Calculated properties

- rock-salt CaTe [Fm-3m]: GLLB-SC computed smallest valence-to-conduction band gap at the same k-point 4.041 eV
- B3 MgSe: HSE06@PBE computed smallest valence-to-conduction band gap at the same k-point 3.561 eV; vs experiment: band gap 4.05 eV (zinc blende, 300 K)
- half-Heusler TiPdGe: HSE03 computed smallest valence-to-conduction band gap at the same k-point 1.883 eV
- Au2S [Pn-3m]: hybrid DFT (HSE06) computed smallest valence-to-conduction band gap at the same k-point 2.461 eV
- LiI [Fm-3m]: DFT (r2SCAN) computed smallest valence-to-conduction band gap at the same k-point 5.114 eV; vs experiment: band gap 6.0 eV
- PbAs2O6 [P-31m]: DFT-PBEsol computed smallest valence-to-conduction band gap at the same k-point 2.595 eV
- zinc-blende BP, under 5 GPa: DFT-PBE computed smallest valence-to-conduction band gap at the same k-point 3.437 eV; vs experiment: BP (F-43m): smallest direct gap 4.25 eV (film, photo- and electroreflectance)
- AlH3 [R-3c], under 1.5 GPa: GW (G0W0@PBE) computed smallest valence-to-conduction band gap at the same k-point 4.888 eV; vs experiment: AlH3 (R-3c) at ambient pressure: optical gap 3.72 eV (powder, UV-vis diffuse reflectance absorption edge)
- ScInGaN3 [P3m1], +0.75% biaxial strain in the (0001) plane: PW91 computed smallest valence-to-conduction band gap at the same k-point 1.781 eV
- w-AlN, biaxially strained by -2.25% in the (0001) plane: DFT (LDA) computed smallest valence-to-conduction band gap at the same k-point 4.762 eV; vs experiment: unstrained AlN (2H, P63mc): band gap 6.2 eV (300 K)
- ordered Sn0.5Ge0.5S0.5Se0.5 [R3m], biaxially strained by +1.5% in the (0001) plane: revPBE (remark: doubtful: the gap is so narrow that the bands may be crossed or inverted) computed smallest valence-to-conduction band gap at the same k-point 0.141 eV
- hexagonal ZnTe [P63mc], biaxially strained by -2.4% in the (0001) plane: HSE06@PBE computed smallest valence-to-conduction band gap at the same k-point 2.245 eV; vs experiment: ZnTe (P63mc): band gap 2.3 eV (nanostructure, micro-photoluminescence of single nanowires at room temperature)